Calculations on CaC2-type barium dioxide (+1.5% uniaxial strain along [110]) with CHGNet 0.3.0 (machine-learned potential) yield an atomic volume of 18 Å^3/atom. When unstrained BaO2 (I4/mmm) is measured, the volume is 16.52 Å³/atom (diffraction).

Calculations on rhombohedral ordered Cd0.2Zn0.8Se (No. 160) with Stillinger-Weber (force field) yield an atomic volume of 24 Å^3/atom.

With r2SCAN+rVV10, we obtain for wurtzite-derived Zn3MoN4 a calculated minimum direct band gap of 2.714 eV.

Calculations on Zr4V3CrGe4 (C2/m) with SevenNet-0 (machine-learned potential) yield an atomic volume of 17 Å^3/atom.

With DD-PBE0, we obtain for rhombohedral MgZn4SSe4 (No. 160) a calculated band gap of 2.7 eV.

Calculations on triclinic SrAs2S4 (No. 1) with HSE06 hybrid DFT yield a calculated band gap of 2.2 eV.

With DFT-LDA, we obtain for LiZrIrSn (F-43m) a wavenumber of the lowest-lying optical phonon at the Brillouin zone centre (negative if imaginary) of 164.7 1/cm.

Calculations on rhombohedral ordered PbS0.8Te0.2 (No. 166) with DFT-LDA yield a calculated minimum direct band gap of 0.162 eV.